DFT results

HgScPd2 (Fm-3m) was studied in DFT-PBE (remark: doubtful), where its average Fermi velocity equals 5.971 10⁵ m/s.
Within DFT-r2SCAN, ordered CaBr1.5Cl0.5 (Pm) is found to have a computed band gap of 5.13 eV.
Within PET-MAD-S 1.6 (machine-learned potential), Pb2ZrNbO6 (Fm-3m) (+2.4% biaxial strain in the (001) plane) is found to have an E_strain of 17.12 meV atom⁻¹ and a mean in-plane stress σ_∥ (positive = tensile) of 7.837 GPa.
Sb2S3 (antimony trisulfide) (Pnma) was studied in PBE+D3(BJ), where its a equals 11.18 Å, its unit cell dimension b equals 3.846 Å, its cell parameter along the c axis equals 10.93 Å, its mass per unit volume equals 4.804 g cm⁻³, its mean nearest-neighbour (NN) spacing equals 2.544 Å and its shortest S nearest-neighbour distance equals 2.502 Å. Experimentally, it has a = 11.311, b = 3.839, c = 11.223 Å (diffraction, on the paper's own axes) and a density of 4.6 g/cm³ (orthorhombic).
PdCo3Fe4 (Cmmm) was studied in DFT-PBEsol (remark: doubtful: it includes the strain energy of another functional's geometry), where its E_f equals 0.05 eV atom⁻¹.
V2HfC2Si (P3m1) was studied in DFT-r2SCAN (remark: doubtful: it includes the strain energy of another functional's geometry), where its E_f equals -0.56 eV atom⁻¹.
Within DFT-PBEsol, Hf2FeKO6 (Amm2) (remark: not the ground state) is found to have a largest single-site spin moment (m_max) of 3.509 Bohr magnetons.
Within DFT-PBE, ZrTi3Si4 (Pm) (-1% uniaxial strain along [010]) is found to have an a of 5.107 Å, a unit cell dimension b of 3.652 Å, a cell parameter along the c axis of 6.705 Å, a mass per unit volume of 4.610 g cm⁻³, a mean nearest-neighbour (NN) spacing of 2.512 Å and a shortest Ti nearest-neighbour distance of 2.567 Å.
GaAl2BN4 (Cm) was studied in PET-MAD-S 1.6+D3(BJ) (machine-learned potential), where its V/N equals 9.3 Å³ per atom.
A sheet of Al2TeSe (-1% biaxial strain in its plane) was studied in PET-OMat-S+D3(BJ) (machine-learned potential), where its E_strain equals 1.730 meV atom⁻¹ and its average in-plane stress (tensile positive) equals -0.854 N/m.
ordered MoSe0.5Te1.5 (P3m1) (+2% uniaxial strain along [11-20], other dimensions held) was studied in HSE06@PBE, where its computed minimum direct band gap equals 1.346 eV.
HfTi2CN2 (Immm) (at 16 GPa) was studied in DFT-PBE, where its largest Ti–ligand distance in the first coordination shell equals 2.175 Å and its relative change in volume ΔV/V_0 equals -5.402 %.
PbZrO2Br2 (P4mm) was studied in HSE06@PBE, where its computed minimum direct band gap equals 4.050 eV.
Within PBE+D3(BJ), WReSe4 (P-6m2) is found to have a V/N of 19.7 Å³ per atom.
Within DFT-PBE, CoMnTe2S2 (Pm) (+1.2% biaxial strain in the (001) plane) (remark: doubtful) is found to have a magnetic moment per atom of 0.29 μ_B/atom.
Within DFT-PBEsol, Ca3SbN (Pm-3m) is found to have a mass per unit volume of 3.819 g cm⁻³, a mean nearest-neighbour (NN) spacing of 2.605 Å, an a of 4.811 Å and an average distance from the Sb site to its 12 nearest neighbors of 3.402 Å. Measurements on it find a = 4.854 Å (cubic antiperovskite).